First-principles data

With DFT-r2SCAN, we obtain for Ba$_{6}$Se$_{4}$S in C2/m an average distance between S and its 6 nearest neighbours of 3.243 angstrom and an average distance between Se and its 6 nearest neighbours of 3.309 angstrom.
Calculations on the TiCo$_{3}$(0001) surface in P6$_{3}$/mmc (18.5 Å thick film) with DFT-r2SCAN (remark: doubtful) yield a workfunction of 4.84 eV.
With DFT-r2SCAN, we obtain for a barium atom occupying a strontium lattice site (site 2 of 4) in Sr$_{7}$Ca$_{3}$ in P$\bar{1}$ (1 in every 21 substituted) a DOS within ~0.4 eV of E$_{F}$ of 1.188 states/eV per atom.
Calculations on Pd4AgSn in C2/m with r2SCAN+D3(BJ) yield a formation energy from the elements of -0.33 eV atom⁻¹.
Calculations on the Heusler TiFe$_{2}$Al(110) surface (4.1 Å thick film) with DFT-r2SCAN (remark: doubtful) yield a surface energy γ of 2.00 J/m^2.
Calculations on Ba$_{2}$CuO$_{2}$F in R$\bar{3}$m with PBEsol+U yield a calculated largest energy gap near the Fermi level of 2.591 eV and a calculated occupied-unoccupied gap of 2.591 eV.
With HSE06+D3(BJ), we obtain for CdSbI in P2$_{1}$/m a calculated E$_{g}$ of 0.67 eV.
With AM05, we obtain for S substituting for Te in MgCd3Te4 in P-43m (1 in 16) (remark: doubtful: it includes the strain energy of another functional's geometry) a ΔE$_{sub}$ of -0.43 eV.
In the lab, Al2SiO5 (sillimanite, Pnma) shows a formation enthalpy of -2586.1 kJ/mol (298 K, assessed for consistency with phase equilibria). Calculations on Al$_{2}$SiO$_{5}$ in Cmcm with DFT-r2SCAN yield a formation energy from the elements of -3.10 eV atom⁻¹.
Calculations on Ti6Mo3WRh2 in I4mm with DFT-PBEsol yield a formation energy from the elements of -0.34 eV atom⁻¹.
Calculations on the Pd$_{2}$Al(001) surface in Pnma (15.6 Å thick film) with r2SCAN+rVV10 yield a DOS within ~0.2 eV of E$_{F}$ of 0.386 states/eV per atom.
Calculations on a (110) thin film of Ba$_{3}$Ag$_{5}$ (around 9 angstroms thick, outermost barium swapped out for lanthanum) with DFT-PBEsol yield a DOS within ~0.2 eV of E$_{F}$ of 0.704 states/eV per atom.
Calculations on the (11-20) surface of BaIrSbO6 in P312 (8.0 Å film) with DFT-PBEsol yield a net spin moment of 0.07 μB/atom.
With BEEF-vdW, we obtain for a niobium atom occupying a hafnium lattice site (site 1 of 2) in Hf$_{4}$C$_{2}$SbAs in P$\bar{6}$m2 (1 in every 16 substituted) a ΔE$_{sub}$ of 0.56 eV.
Calculations on Mg$_{5}$Zn$_{7}$Ge$_{6}$O$_{24}$ in P1 with DFT-PBEsol yield a static dielectric constant of 7.5.
Calculations on Sc$_{3}$Pt$_{2}$In in P4/mmm with vdW-DF2 yield a calculated E$_{g}$ of 0.00 eV.
Calculations on the Y$_{2}$ScGaN$_{4}$(010) surface in C2/m (8.1 Å thick film) with MACE-MPA-0+D3(BJ) (machine-learned potential) yield a surface energy γ of 2.43 J/m^2.
With WC, we obtain for a neutral indium vacancy in Rh$_{2}$NiInC in P4/mmm (30-atom supercell, referenced to the pure elements) (remark: doubtful: it includes the strain energy of another functional's geometry) an E$_{f}$ of 2.06 eV.
Calculations on Au$_{3}$Cu$_{4}$ in Fmmm with DFT-r2SCAN yield a DOS within ~0.4 eV of E$_{F}$ of 0.271 states/eV per atom.
Calculations on In substituting for Si in LaPdGa2Si in C2 (1 in 5) with DFT-HSE06 yield a DOS within ~0.4 eV of E$_{F}$ of 0.246 states/eV per atom.
With HISS, we obtain for Pd$_{2}$CuAl in I4/mmm a DOS within ~0.4 eV of E$_{F}$ of 0.190 states/eV per atom.
With DFT-HSE06, we obtain for LiAg$_{3}$Cl$_{4}$ in I$\bar{4}$2m a lattice parameter a of 5.902 angstrom, a cell length c of 11.77 angstrom, a ρ of 3.826 g/cm^3, a mean nearest-neighbour distance of 2.470 angstrom and an average distance between Ag and its 4 nearest neighbours of 2.615 angstrom.
With DFT-r2SCAN, we obtain for Cu substituting for Mn (15-fold site) in Mn5Si3 in P63/mcm (1 in 20) (remark: doubtful: it includes the strain energy of another functional's geometry) a ΔE$_{sub}$ of -5.30 eV.
In experiments on Ti3NiS6 (R-3), a = 5.88, c = 16.98 Å (diffraction). With DFT-r2SCAN, we obtain for Ti3NiS6 in R-3 a lattice parameter a of 5.883 angstrom and a cell length c of 16.93 angstrom.
Calculations on Tl$_{3}$CdSb in P2$_{1}$/m with HISS yield a volume per atom of 28.5 Å³/atom.
Calculations on Ba$_{2}$MgSi$_{2}$O$_{7}$ in P$\bar{4}$2$_{1}$m with DFT-r2SCAN yield a direction-averaged hole mass m$_{h}$ (harmonic mean) of 5.461 m₀.
Calculations on the ScTaGa(100) surface in P4/nmm (9.7 Å thick film) with DFT-HSE06 yield a calculated E$_{g}$ of 0.00 eV.
Calculations on an oxygen atom occupying a carbon lattice site (site 2 of 3) in Ti$_{6}$C$_{5}$F in C2/m (1 in every 20 substituted) with BEEF-vdW yield a DOS within ~0.4 eV of E$_{F}$ of 0.350 states/eV per atom.
With DFT-HSE06, we obtain for Mn substituting for Ta in Ba2LaTaO6 in C2/m (1 in 4) a lattice parameter a of 10.45 angstrom, a lattice constant b of 6.042 angstrom, a cell length c of 6.125 angstrom, a doped-site bond distance d$_{avg}$, averaged over the 6 nearest neighbours of 1.914 angstrom and a change in cell volume per atom of -1.477 %.
When SrCuSF (P4/nmm) is measured, a = 3.957, c = 8.66 Å (diffraction). With DFT-HSE06, we obtain for SrCuSF in P4/nmm a lattice parameter a of 3.957 angstrom, a cell length c of 8.691 angstrom, a ρ of 4.934 g/cm^3, a mean nearest-neighbour distance of 2.444 angstrom and a minimum atomic pair distance r$_{min}$ of 2.428 angstrom.
Calculations on Ag substituting for In (3-fold site) in In3Se4 in R-3m (1 in 12) with rVV10 yield a DOS within ~0.4 eV of E$_{F}$ of 0.231 states/eV per atom.
Calculations on Ti8Si in I4/mmm with DFT-r2SCAN yield a calculated E$_{g}$ of 0.00 eV.